Calculated properties

LDA run on InBr3 (P-3m1), at 12 GPa finished: DOS at E_F = 0.266 states/eV per atom, avg. Fermi velocity v_F = 2.071 10⁵ m/s
GGA-PBEsol run on tin lead germanide SnPbGe2 (P-4m2, tetragonal), -1% [001] uniaxial strain (remark: doubtful: the k-mesh, or the interpolation on it, may be too coarse) finished: DOS at E_F = 0.106 states/eV per atom
GGA-PBEsol run on Pt5NiGe2Si2 (Cm, monoclinic), -3% isotropic strain within the (001) plane finished: DOS at E_F = 0.314 states/eV per atom
GGA-PBE run on Ir3Al4 intermetallic (C2/m, monoclinic), cell parameters taken from Ni3Al4 (remark: doubtful: a control may not isolate what it is meant to, or may not be quite as described) finished: DOS at E_F = 0.389 states/eV per atom
LDA run on copper(II) oxide (CuO) (P63mc, hexagonal) finished: DOS at E_F = 1.056 states/eV per atom, avg. Fermi velocity v_F = 2.573 10⁵ m/s
r²SCAN run on Si7C (P3m1, trigonal), uniaxial ε_[11-20] = +1.6%, ε_⊥ = 0 finished: DOS at E_F = 0.050 states/eV per atom
vdW-DF-cx run on tungsten rhenium oxide WReO6 (P4/mmm, tetragonal), at p = 6 GPa finished: DOS at E_F = 0.160 states/eV per atom
GGA-PBE run on ordered W0.25Mo0.75N (P-6m2, hexagonal) finished: DOS at E_F = 0.336 states/eV per atom
LDA run on indium(III) phosphide (InP) (P4/nmm, tetragonal) (remark: doubtful) finished: DOS at E_F = 0.256 states/eV per atom, avg. Fermi velocity v_F = 3.801 10⁵ m/s
GGA-PBEsol run on lead germanide PbGe (F-43m, cubic), cell parameters taken from SnGe finished: DOS at E_F = 0.126 states/eV per atom
MS2 run on Cu3CoNi2P3 (Amm2), -1.5% biaxial strain in the (010) plane, other dimensions held finished: DOS at E_F = 0.497 states/eV per atom
vdW-DF run on 2H-silver nickelate (P63/mmc, hexagonal) finished: DOS at E_F = 0.522 states/eV per atom, electron spin polarization in an energy window around E_F = 73.90 %, largest local spin magnetic moment μ_spin = 0.727 μB; vs measured: AgNiO2 (2H delafossite, charge-ordered tripled cell, P6322): ordered moment = 1.552 μB (for Ni, 4 K, neutron powder diffraction)
LDA run on ordered Sn0.5Ge0.5 (P63/mmc, hexagonal) (remark: doubtful) finished: DOS at E_F = 0.469 states/eV per atom, avg. Fermi velocity v_F = 10.34 10⁵ m/s
GGA-PBE run on copper (Cu) finished: DOS at E_F = 0.307 states/eV per atom, avg. Fermi velocity v_F = 10.89 10⁵ m/s, G_H = 49.81 GPa, E_Hill = 133.5 GPa, elastic tensor component C11 = 173.6 GPa, elastic tensor component C12 = 122.2 GPa; vs measured: shear modulus = 46 GPa (fcc), Young's modulus = 130 GPa (soft), C11 = 168.4 GPa (single crystal, 300 K), C12 = 122 GPa (fcc)
PBE+D3(BJ) run on GaAs (P63/mmc) finished: DOS at E_F = 0.406 states/eV per atom
r²SCAN run on cubic perovskite calcium ruthenium trioxide finished: DOS at E_F = 0.217 states/eV per atom, electron spin polarization in an energy window around E_F = -68.55 %, G_H = 87.12 GPa, E_Hill = 227.3 GPa, elastic tensor component C11 = 409.5 GPa, elastic tensor component C12 = 85.91 GPa